Simulation summary

Q: What does SOGGA give for neutral antisite Ru on the Co sublattice in MgRuCoSi (space group F-43m, #216) (32-atom simulation cell, with respect to the elemental phases)?
A: The ΔEf is 0.2 eV.

Q: What does HSE give for a (101) film of Mg2Y3Sc (about 14 Å thick ({301} on the underlying tetragonal axes), with Li for the outermost Mg)?
A: The density of states within about 0.2 eV of the Fermi energy is 0.869 states/eV per atom.

Q: What does GGA-PBEsol give for a thin (110)-oriented layer of TiMoC (approx. thickness 8 Å, V instead of the outermost Ti)?
A: The average distance from each atom to its closest neighbor is 2.011 angstrom, the thickness t measured between outermost atomic centres is 5.902 angstrom and the substituent–host NN distance in the slab is 1.939 angstrom.

Task: estimate the r²SCAN result for the (001) surface of MoNi2 (space group I4/mmm) (10.7 Å film).
Answer: surface formation energy 2.4 J/m^2

Q: What does GGA-PBEsol give for a Pt dopant on an Ag site in LaYAg2 (space group Fm-3m, #225) (1 of 16 replaced)?
A: The substitution energy E_sub is -1.8 eV.

Q: What does PET-OMat-S (machine-learned potential) give for a neutral Te vacancy (site 1 of 3) in MgSn4Te5 (space group C2/m) (30-atom cell, from the pure elements)?
A: The ΔEf is 2.0 eV.

Q: What does GGA-PBEsol give for a thin (101)-oriented layer of MoCr8 (~8 Å thick ({310} of the parent cubic lattice), outermost Cr replaced by Fe)?
A: The total magnetic moment per atom is 0.5 Bohr magnetons per atom.

Q: What does GGA-PBEsol give for a Ti dopant on an Al site in Pb2AlTaO6 (space group Fm-3m, #225) (1 of 4 replaced)?
A: The unit-cell parameter a is 7.867 angstrom, the average distance from the dopant site to its 6 nearest neighbors is 1.962 angstrom and the change in average atomic volume is 1.508 %.

Task: estimate the r²SCAN result for a neutral Zr self-interstitial in Zr6Al2P (space group P-62m, #189) (supercell of 27 atoms).
Answer: density of states within about 0.4 eV of the Fermi energy 0.775 states/eV per atom

Task: estimate the GGA-PBEsol result for a neutral H interstitial in Sr2Ga3 (space group Cmcm) (50-atom cell, Sr-rich).
Answer: ΔEf -0.3 eV

Q: What does r2SCAN+rVV10 give for GeTe (space group P3m1)?
A: The theoretical bandgap is 0.0 eV.
Experiment gives GeTe (distorted rock salt, R3m) a band gap of 0.6 eV.

Q: What does r²SCAN give for the (100) surface of YTaO4 (space group I41md) (10.4 Å film)?
A: The average distance from each atom to its closest neighbor is 1.961 angstrom, the extent of the slab's atomic coordinates along the surface normal is 9.710 angstrom and the minimum interatomic distance is 1.801 angstrom.

Q: What does GGA-PBEsol give for TiCuSb (space group I4/mmm, #139)?
A: The density of states within about 0.2 eV of the Fermi energy is 0.551 states/eV per atom.

Task: estimate the r²SCAN result for Ni5Si (space group Pmmn).
Answer: mean atomic volume 10 A^3/atom

Q: What does DFT-LDA give for O3-NaTiS2?
A: The theoretical bandgap is 0.0 eV.

Task: estimate the r²SCAN result for an Al dopant on a B site (site 1 of 2) in GaB4P5 (space group Imm2, #44) (1 of 12 replaced).
Answer: unit-cell parameter a 3.366 angstrom, b-axis lattice constant 17.04 angstrom, cell length c 4.776 angstrom, average distance from the dopant site to its 4 nearest neighbors 2.274 angstrom and change in average atomic volume 4.193 %